DFT-PBEsol run on triclinic Cs2Na2ZrS3Se (P1) (remark: without LO-TO splitting) finished: maximum zone-center phonon frequency (no LO-TO splitting) = 383 cm-1
DFT-PBEsol run on tetragonal Mg3Zn2O5 (I4/mmm) (remark: without LO-TO splitting) finished: maximum zone-center phonon frequency (no LO-TO splitting) = 608 cm-1
DFT-HSE06 run on rutile-type iridium oxide, +1.12% shear, axes [100] and [001] (remark: without LO-TO splitting) finished: maximum zone-center phonon frequency (no LO-TO splitting) = 770 cm-1; vs measured: unstrained IrO2 (rutile, P42/mnm): highest zone-centre phonon = 752 cm⁻¹ (Raman scattering)
DFT-r2SCAN run on orthorhombic Sn3PbSi2 (Imm2) (remark: without LO-TO splitting) finished: maximum zone-center phonon frequency (no LO-TO splitting) = 324 cm-1
DFT-PBEsol run on orthorhombic Rb3AuBr2 (Immm) (remark: without LO-TO splitting) finished: maximum zone-center phonon frequency (no LO-TO splitting) = 88 cm-1
HSE06+D3 run on rhombohedral ZrTeHBr (R3m) (remark: without LO-TO splitting) finished: maximum zone-center phonon frequency (no LO-TO splitting) = 1111 cm-1
rVV10 run on rhombohedral SnSb2Te4 (R-3m), +1.2% biaxial strain parallel to (0001) (remark: without LO-TO splitting) finished: maximum zone-center phonon frequency (no LO-TO splitting) = 149 cm-1; vs measured: unstrained SnSb2Te4 (R-3m): highest zone-centre phonon = 160.9 cm⁻¹ (Raman scattering)
DFT (LDA) run on hexagonal Rb2NaP (P63/mmc), +1.5% biaxial strain in (0001), no Poisson relaxation (remark: without LO-TO splitting) finished: maximum zone-center phonon frequency (no LO-TO splitting) = 175 cm-1
DFT-PBEsol run on monoclinic copper germanium sulfide, +0.75% biaxial strain parallel to (001) (remark: without LO-TO splitting) finished: maximum zone-center phonon frequency (no LO-TO splitting) = 382 cm-1
MACE-MPA-0 (machine-learned potential) run on tetragonal Ba2IrO4 (I4/mmm), -1.5% uniaxial strain parallel to [110] (remark: without LO-TO splitting) finished: maximum zone-center phonon frequency (no LO-TO splitting) = 504 cm-1
PET-MAD-S 1.6 (machine-learned potential) run on rhombohedral Cd4HgSSe4 (R3m), -0.8% biaxial strain parallel to (0001) (remark: without LO-TO splitting) finished: maximum zone-center phonon frequency (no LO-TO splitting) = 273 cm-1
DFT-r2SCAN run on orthorhombic In4GaAsP4 (Imm2) (remark: without LO-TO splitting) finished: maximum zone-center phonon frequency (no LO-TO splitting) = 343 cm-1
DFT (LDA) run on orthorhombic Zn3Ag (Cmmm), constrained to the Cd3Ag lattice (remark: without LO-TO splitting) finished: maximum zone-center phonon frequency (no LO-TO splitting) = 116 cm-1
DFT-PBEsol run on rhombohedral PdPtH6 (R-3) (remark: without LO-TO splitting) finished: maximum zone-center phonon frequency (no LO-TO splitting) = 1983 cm-1
MACE-MPA-0 (machine-learned potential) run on trigonal SnTaAsO6 (P312) (remark: without LO-TO splitting) finished: maximum zone-center phonon frequency (no LO-TO splitting) = 708 cm-1
N12 run on hexagonal BaCaS2 (P63/mmc) (remark: without LO-TO splitting) finished: maximum zone-center phonon frequency (no LO-TO splitting) = 308 cm-1
DFT-r2SCAN run on rhombohedral HgCd3STe3 (R3m) (remark: without LO-TO splitting) finished: maximum zone-center phonon frequency (no LO-TO splitting) = 262 cm-1
SevenNet-0 (machine-learned potential) run on hexagonal MgSn5 (P-62m) (remark: without LO-TO splitting) finished: maximum zone-center phonon frequency (no LO-TO splitting) = 111 cm-1
HISS run on tetragonal CaRu2Al3 (P4/mmm) (remark: without LO-TO splitting) finished: maximum zone-center phonon frequency (no LO-TO splitting) = 424 cm-1
PBEsol+D3(BJ)-ATM+SOC run on CsAgPo (P4/nmm), +2% biaxial strain in the (001) plane (remark: without LO-TO splitting) finished: maximum zone-center phonon frequency (no LO-TO splitting) = 100 cm-1
PET-OMAD-S (machine-learned potential) run on monoclinic BaSnS2 (P21/m) (remark: without LO-TO splitting) finished: maximum zone-center phonon frequency (no LO-TO splitting) = 236 cm-1
DFT-PBEsol run on α-lead fluoride (remark: without LO-TO splitting) finished: maximum zone-center phonon frequency (no LO-TO splitting) = 350 cm-1; vs measured: PbF2 (Fm-3m): highest zone-centre phonon = 257 cm⁻¹ (300 K, Raman scattering)
DFT-r2SCAN run on rhombohedral Y2InAlS6 (R3) (remark: without LO-TO splitting) finished: maximum zone-center phonon frequency (no LO-TO splitting) = 333 cm-1
DFT (LDA) run on cubic VWTiRu (F-43m) (remark: without LO-TO splitting) finished: maximum zone-center phonon frequency (no LO-TO splitting) = 305 cm-1